La2O2Se (space group I4/mmm); DFT (PBEsol); cell volume per atom: 19.9 Å³/atom; vs lab value: La2O2Se (P-3m1): volume = 20.44 Å³/atom (diffraction)
HfTiS3Se (space group Cm); HSE06+D3(BJ); cell volume per atom: 20.3 Å³/atom
TiPt2Se5Te (space group Cm); optB88-vdW; cell volume per atom: 24.2 Å³/atom
T′-phase lanthanum copper oxide; CHGNet 0.3.0 (machine-learned potential); cell volume per atom: 14.6 Å³/atom; vs lab value: La2CuO4 (Cmce): volume = 13.58 Å³/atom (diffraction)
tetragonal Ti4RhPd (space group P4/mmm); DFT (r2SCAN); cell volume per atom: 15.6 Å³/atom
tetragonal YSc2Ga2N5 (space group I4/mmm); DFT (PBEsol); cell volume per atom: 11.4 Å³/atom
YAsTe (space group P4/nmm), at 4.5 GPa; vdW-DF2; cell volume per atom: 26.0 Å³/atom
Hf2Si (space group I4/mcm), -1% uniaxial strain along [110]; DFT (PBEsol); cell volume per atom: 18.1 Å³/atom
hexagonal Sr2Si3Al (space group P-6m2); DFT-LDA; cell volume per atom: 22.5 Å³/atom
tetragonal CaPdRuGe2 (space group I-4m2); HISS; cell volume per atom: 17.9 Å³/atom
tetragonal Li5InF8 (space group I-4m2); SevenNet-0 (machine-learned potential); cell volume per atom: 10.0 Å³/atom
trigonal SrGaSb (space group P3m1); BEEF-vdW; cell volume per atom: 31.0 Å³/atom
trigonal InGa5N6 (space group P3m1); DFT (r2SCAN); cell volume per atom: 12.0 Å³/atom
wolframite-type indium orthoniobate; AM05; cell volume per atom: 12.1 Å³/atom; vs lab value: volume = 11.96 Å³/atom (diffraction)
cubic Cs2KLaCl6 (space group Fm-3m); PET-OMat-S (machine-learned potential); cell volume per atom: 39.2 Å³/atom
tetragonal AgV2Ga4 (space group I4/mmm); r2SCAN+rVV10; cell volume per atom: 15.4 Å³/atom
orthorhombic Mo3WIr2Ni2 (space group Fmm2); DFT (r2SCAN); cell volume per atom: 13.9 Å³/atom
In2Ga2PSb3 (space group Cm), at 6 GPa; DFT-LDA; cell volume per atom: 26.0 Å³/atom
δ-Pd2Al3; TM; cell volume per atom: 15.8 Å³/atom
FrKF2 (space group R-3m); DFT (r2SCAN); cell volume per atom: 23.7 Å³/atom
rock salt lead monoselenide (space group Fm-3m); N12; cell volume per atom: 29.0 Å³/atom; vs lab value: volume = 28.71 Å³/atom (diffraction)
rhombohedral BaSbO3 (space group R-3); SevenNet-0 (machine-learned potential); cell volume per atom: 15.7 Å³/atom
trigonal Cd2STe (space group P3m1); hybrid DFT (HSE06); cell volume per atom: 30.2 Å³/atom
orthorhombic InGa2Sb3 (space group Imm2); AM05; cell volume per atom: 30.7 Å³/atom
hexagonal AgMgZn4 (space group P-6); DFT (PBEsol); cell volume per atom: 15.2 Å³/atom
monoclinic Cd3In3Bi3SeS2 (space group Cm); DFT (r2SCAN); cell volume per atom: 32.5 Å³/atom
tetragonal Ag2CdSe4 (space group I4_1/a), at 8 GPa; DFT (r2SCAN); cell volume per atom: 20.5 Å³/atom
monoclinic LaY3Pd4O10 (space group Pm), +1.2% biaxial strain in the (001) plane; DFT (r2SCAN); cell volume per atom: 13.0 Å³/atom
TaWSi2C4 (space group P3m1); MS-PBEl; cell volume per atom: 12.0 Å³/atom
CsNa2I3 (space group P-3m1); hybrid DFT (HSE06); cell volume per atom: 41.4 Å³/atom
orthorhombic Ga5Al3Sb8 (space group Amm2); PET-OMAD-S (machine-learned potential); cell volume per atom: 28.7 Å³/atom
monoclinic NiBi2 (space group C2/m), at 0.5 GPa; DFT (PBEsol); cell volume per atom: 22.8 Å³/atom